First-principles data

* BeWH4CO4 in F-43m: r2SCAN+rVV10 formation energy -1.47 eV/atom
* tetragonal lead(II) oxide in I4/mmm, no. 139: r2SCAN net magnetic moment μ 0.00 μB/atom
* monoclinic Ta4NbRe5(110) in Pm, no. 6: r2SCAN specific surface energy 3.10 J m⁻²
* tetragonal V2NiPt5 in P4/mmm, no. 123: r2SCAN formation energy -0.49 eV/atom
* tetragonal Sc2AgZn(100) in P4/mmm, no. 123: r2SCAN specific surface energy 1.55 J m⁻²
* tetragonal Sm2Pt2In(201) in P4/mbm, no. 127: r2SCAN adsorption energy of intact CH4 (r²SCAN) -0.22 eV
* Y3BiS6 in Ia-3: r2SCAN bulk modulus K 66 GPa
* trigonal Pt2InSe3 in P-3m1, no. 164: r2SCAN formation energy -0.52 eV/atom
* cubic Rb2AgTbCl6 in Fm-3m, no. 225: r2SCAN+rVV10 (remark: 4f moments left out) net magnetic moment μ 0.00 μB/atom
* tapiolite-(Mn) (manganese tantalate): r2SCANh volume per atom 11.7 Å^3/atom; vs measured: MnTa2O6 (Pbcn): volume = 11.71 Å³/atom (diffraction)
* tetragonal Ag2MgSiSe4 in I-42m, no. 121: the study of doping limits (r2SCAN+rVV10, against HSE06's band edges) n-type doping limit (E_CBM − EF) 0.92 eV, Fermi-level limit for hole doping, measured upward from the top of the valence band 0.08 eV, higher of the two doping limits, each measured into the gap from its band edge 0.92 eV
* Sc5Bi3 in P63/mcm: r2SCAN+rVV10 (remark: the magnetic order is undecided) largest atomic magnetic moment 0.40 μB, volume magnetization μ0M 0.09 T, spin polarization ratio at the Fermi energy (absolute value) 1 %, energy of the lowest non-ferromagnetic order relative to the ferromagnetic state 3 meV per magnetic atom
* tetragonal Cu2Cd5GaS8(110) in P-42m, no. 111, slab: large: RPBE RPBE adsorption energy of COOH -0.82 eV, RPBE adsorption energy of HCOO -0.18 eV, RPBE adsorption energy difference (COOH minus HCOO) -0.64 eV
* rhombohedral K3Sc4Zr8O8N8 in R3m, no. 160: r2SCAN density 5.09 g/cm³, crystal binding energy relative to isolated atoms 6.56 eV/atom, total DOS at the Fermi energy 0.168 per eV per atom
* tetragonal AgCu3Cl4 in I-42m, no. 121: r2SCAN formation energy -0.56 eV/atom
* cubic Pd2CuSb(110) in Fm-3m, no. 225: r2SCAN specific surface energy 0.92 J m⁻²
* rhombohedral ScBO in R-3m, no. 166: r2SCAN+rVV10 bulk modulus K 156 GPa
* monoclinic AsP3 in Pm, no. 6: vdW-DF3-opt2 computed band gap 0.00 eV
* tetragonal Mn8Co13Sb8 in I-4m2, no. 119: r2SCAN volume per atom 14.2 Å^3/atom
* hexagonal Ba2HfTaO6 in P63/mmc, no. 194, neutral O vacancy: r2SCAN total magnetic moment change ΔM upon vacancy formation 0.00 μB
* FeNi15Zn4 in P-1: r2SCAN density 8.96 g/cm³, formation energy ΔEcp relative to the most competing phases 92 meV atom⁻¹, crystal binding energy relative to isolated atoms 4.05 eV/atom, total DOS at the Fermi energy 0.96 per eV per atom
* Li2CuGeS4 in I-42m, (112) surface: r2SCAN specific surface energy 0.28 J m⁻²
* LiBC in P63/mmc, gap: HSE06, wavelength: 589, thickness: 500: r2SCAN with independent particles and HSE06's gap, where absorption reaches 1 per μm (remark: by direct transitions alone, 0.33 eV above the indirect gap) absorption onset (α = 1 μm⁻¹) 1.94 eV
* pyrochlore indium germanate(211): r2SCAN ionisation energy 6.11 eV